When GeSe2 (Fdd2) is calculated with DFT (r2SCAN), the volume is 30 Å³/atom. We ran rigid-ion Morse (force field) on zincblende strontia and found that its volume is 23 Å³/atom. Experimentally, SrO (Fm-3m) has a volume of 14.99 Å³/atom (diffraction). We ran hybrid DFT (HSE06) on the lanthanum scandium oxide La2ScO2 (I4/mmm, #139) and found that its volume is 28 Å³/atom. We ran DFT (r2SCAN) on Hg2GePbP4 (I-4, #82) and found that its volume is 25 Å³/atom. When C6H4F8N2O6 (P-1, #2) (+0.8% (100) biaxial strain) is calculated with r2SCAN+rVV10, the volume is 10 Å³/atom. As measured, unstrained C6H4F8N2O6 (P-1) has a volume of 11.69 Å³/atom (293 K, diffraction). We ran DFT-PBEsol on GaBr2I (P63/mmc, #194) and found that its volume is 38 Å³/atom. When Al2Ga3N3P2 (Cm, #8) is calculated with SevenNet-l3i5 (machine-learned potential), the volume is 14 Å³/atom. When chalcopyrite silver indium diselenide (-0.5% (110) biaxial strain) is calculated with DFT (LDA), the volume is 27 Å³/atom. When unstrained AgInSe2 (I-42d) is measured, the volume is 27.27 Å³/atom (diffraction). We ran hybrid DFT (HSE06) on Cs2Cu2ZrTe4 (C222) and found that its volume is 35 Å³/atom. When intermetallic Fe6GaTl (P4/mmm, #123) (+0.75% (001) biaxial strain) is calculated with CHGNet 0.3.0 (machine-learned potential) (remark: doubtful: it relaxed to a cell whose proportions differ from the given one's by over 8%), the volume is 13 Å³/atom. We ran DFT (LDA) on the potassium sodium chloride KNa2Cl3 (P-3m1, #164) and found that its volume is 23 Å³/atom. We ran PET-OMat-S (machine-learned potential) on the barium palladium rhodium germanide BaPdRhGe2 (F222, #22) (remark: doubtful: it relaxed to a cell whose proportions differ from the given one's by over 8%) and found that its volume is 22 Å³/atom. When ordered PbZnSe1.75Te0.25 (P3m1, #156) is calculated with PET-OMat-S (machine-learned potential), the volume is 31 Å³/atom. When Ga2B2N3As (R3m, #160) is calculated with rev-vdW-DF2, the volume is 11 Å³/atom. We ran DFT-PBEsol on Be2AsN3 (Cmc21, #36) and found that its volume is 9 Å³/atom. We ran DFT-PBEsol on LaBaS2H (P4/nmm, #129) and found that its volume is 25 Å³/atom. We ran DFT-PBEsol on actinium(III) oxide (P-3m1, #164) (-3% (0001) biaxial strain) and found that its volume is 17 Å³/atom. Experimentally, unstrained Ac2O3 (P-3m1) has a volume of 18.16 Å³/atom (diffraction). We ran PET-OMat-S (machine-learned potential) on In2MgSiTeSe3 (Cm, #8) and found that its volume is 29 Å³/atom. When ZrNbO4 (R-3m) is calculated with LAK, the volume is 11 Å³/atom. We ran DFT-PBEsol on B20 CrGe (P213) (at 3 GPa) and found that its volume is 13 Å³/atom. When the lithium silver indium chloride LiAg2InCl6 (R3, #146) is calculated with DFT (r2SCAN), the volume is 23 Å³/atom. When the scandium nickel tantalum oxide ScNi2TaO6 (R3, #146) is calculated with hybrid DFT (HSE06), the volume is 11 Å³/atom. When NaClF (I4/mmm, #139) (+0.8% (110) biaxial strain) is calculated with PET-MAD-S 1.6 (machine-learned potential), the volume is 17 Å³/atom. We ran PET-OMat-S (machine-learned potential) on NiTiO3 (R32) (R32 order with 75% unlike pairs) and found that its volume is 10 Å³/atom. Measurements on NiTiO3 (R-3) find a volume of 10.11 Å³/atom (diffraction).